Computed values

Crystal; Space group; Case; Theory; Remark; Result; measured
tetragonal WSi2(001) surface; -; 3.9 Å slab; rev-vdW-DF2; -; D(E) averaged from about 0.2 eV below to about 0.2 eV above E_F 1.090 states/eV per atom; -
PtNiGeSi; Pmc21; (010) surface, 6.0 Å film; r²SCAN; -; calculated electronic band gap 0.00 eV; -
ordered LiGaSi0.75Ge0.25; P-43m; -; PBEsol; -; heat of formation -0.18 eV atom⁻¹; -
α-quartz SiO2; P3221; -; BKS (force field); -; mean atomic volume 12.7 Å^3/atom; volume 12.58 Å³/atom (diffraction)
Mg3H2Cl4(100) surface; I4/mmm; 14.6 Å slab; PBE; -; valence band maximum below the vacuum level 7.40 eV; -
R8 Ge; -; Si substitutional (site 1 of 2), 1 out of 32; PBEsol; -; "unit-cell parameter a 9.838 Å; c lattice constant 5.861 Å; average of the 4 shortest interatomic distances from the doping site 2.442 Å; relative change in mean atomic volume -0.502 %"; -
Li4Zn4As3P; P-43m; -; HSE06; -; calculated electronic band gap 1.63 eV; -
NiPSe2S; -; two-dimensional crystal; PET-OMat-S (machine-learned potential); "not the ground state; doubtful: the cell and its end members may not have kept one structure"; alloy formation energy referenced to the corresponding NiPS3 and NiPSe3 sheets 7.463 meV per atom; -
titanium vanadium oxide TiVO4; Cmmm; (100) slab, 12.8 Å slab; LDA; -; "mean nearest-neighbour (NN) spacing 1.819 Å; film thickness t from the outermost nuclear positions 12.39 Å; shortest interatomic distance 1.722 Å"; -
Fe3Pt intermetallic; -; thin (111)-oriented layer, film thickness ~11 Å; revPBE; -; net spin moment 2.18 μB per atom; -
Y2GeI2; R-3m; two-dimensional crystal, 1-layer-thick film; PET-OMAD-S (machine-learned potential); doubtful: it includes the strain energy of another functional's geometry; heat of formation -1.37 eV atom⁻¹; -
Al2Ni intermetallic; P-3m1; (11-20) slab, 5.6 Å slab; EAM (force field); -; E_surf 1.45 J m⁻²; -
titanium tantalum silicide TiTaSi2; Immm; -; PBEsol; -; D(E) averaged from about 0.4 eV below to about 0.4 eV above E_F 0.497 states/eV per atom; -
Zn4Se2STe; Pm; -; PBEsol; -; B_0 63 GPa; -
ordered W0.5Mo0.5Te2; C2/m; two-dimensional crystal, layer count 2; PBEsol; -; valence band maximum below the vacuum level 4.70 eV; -
aluminum scandium gallium nitride AlScGaN3; I4mm; (110) slab, 8.6 Å slab; PW91; -; valence band maximum below the vacuum level 4.22 eV; -
HfPtSSe3; Pm; two-dimensional crystal, 1-layer-thick film; LDA; doubtful; valence band maximum below the vacuum level 5.61 eV; -
Ta2Nb2CN3; P3m1; -; PET-OMat-S (machine-learned potential); -; heat of formation -0.98 eV atom⁻¹; -
MoPO5; P4/n; Ge substitutional on P, 1 out of 4; PBEsol; -; "net μ_spin per cell 2.998 μB; largest on-site spin moment 0.605 μB"; -
8H-ZnS; P63mc; N substitutional on S (site 4 of 4), doped with 12.5% nitrogen; HSE06; -; "calculated largest energy gap near the Fermi level 0.434 eV; calculated electronic gap between occupied and empty levels 0.000 eV; net μ_spin per cell 0.999 μB; largest on-site spin moment 0.586 μB"; undoped ZnS (8H, P63mc): band gap 3.83 eV
Pd3Pt3Ga2 intermetallic; Fmmm; -; vdW-DF-C09; doubtful: it includes the strain energy of another functional's geometry; mixing energy relative to Pt3Ga and Pd3Ga in the Pm-3m structure -1.428 meV per atom; -
Ga2AlAs3; Imm2; -; PBE0@PBE; -; calculated minimum direct band gap 2.237 eV; -
HfSn2S5Se; -; P substitutional on S (site 3 of 5) in a sheet, doped with 6.67% phosphorus; PBEsol; -; "height difference Δz between the highest and lowest atoms 3.262 Å; average of the 3 shortest interatomic distances from the doping site 2.558 Å; change in the in-plane area per atom -0.295 %"; -
AlB2-type NbB2; P6/mmm; Ti substituting for Nb, 1 in 8; AM05; -; D(E) averaged from about 0.4 eV below to about 0.4 eV above E_F 0.310 states/eV per atom; -